DFT results

compound  space group  functional  volume [A^3/atom]  experiment
skutterudite RhAs3  -  HSEsol  18.5  volume 18.86 Å³/atom (diffraction)
α-USi2  -  PBE0  18.9  volume 18.14 Å³/atom (diffraction)
Heusler GaTiNi2  Fm-3m  revPBE+D3  12.1  volume 12.71 Å³/atom (diffraction)
ThCr2Si2-type Pd2LaAs2  -  SCAN  19.3  -
chalcopyrite InAgS2  -  revPBE  26.1  volume 24.16 Å³/atom (diffraction)
h-InTbO3  -  r2SCAN0  13.9  volume 14.14 Å³/atom (273 K, diffraction)
Sn3Lu5  P63/mcm  r2SCAN+D3  25.7  -
rock-salt ZrN  Fm-3m  vdW-DF2  12.8  volume 11.99 Å³/atom (diffraction)